DFT results

Compound  Space group  System  Functional  Remark  Total magnetic moment per atom [Bohr magnetons per atom]  lab value
Ge2 Te5 V2  P-3m1  -1.5% biaxial strain in the (0001) plane  DFT-LDA  -  0.5  -
Co2FeGa  Fm-3m  -  DFT-LDA  -  1.2  saturation moment per atom = 1.292 μB
Cu1 F2  Pbca  +1% uniaxial strain along [100]  r2SCAN+D3(BJ)  -  0.0  -
Co1 Ti1  Pm-3m  -  r²SCAN  not the ground state; doubtful  0.4  -
L12 Fe3Pt  Pm-3m  +1% uniaxial strain along [001]  GGA-PBEsol  -  2.0  unstrained Fe0.75Pt0.25 (alloy, Fm-3m): saturation moment per atom = 2.2 μB (magnetization)
B1 Na1 Ni3  P6/mmm  -  GGA-PBE  -  0.0  -
Mn2 Se1 Te1  P2/m  -  GGA-PBE  -  0.0  -
O8 Ti3 W1  C2/m  -1% biaxial strain in the (001) plane  r²SCAN  -  0.2  -
Cs2Rb4Fe2O5  C2/m  -  PBE+U  -  0.0  -
La2Ru3Fe3Si4  P2/m  -0.5% uniaxial strain along [010]  r²SCAN  -  0.4  -
Bi1 Fe6 Ga1  P-6m2  spins alternating (0001) planes  GGA-PBEsol  -  0.0  -
Fe2 Ti1 V1  P4/mmm  +3.6% uniaxial strain along [001], other dimensions held  DFT-LDA  -  0.2  -
Ag1 Fe1 O4 Sb1  P4322  -  PBE+U  -  0.0  -
VNbO2Se2  Cmmm  -  GGA-PBE  -  0.0  -
full-Heusler MnFe2Si  -  +2% uniaxial strain along [111]  r²SCAN  -  0.8  unstrained MnFe2Si (Fm-3m): saturation moment per atom = 0.4625 μB (2 K, spontaneous magnetization)
RuMo  Pm-3m  -  GGA-PBE  doubtful  0.4  -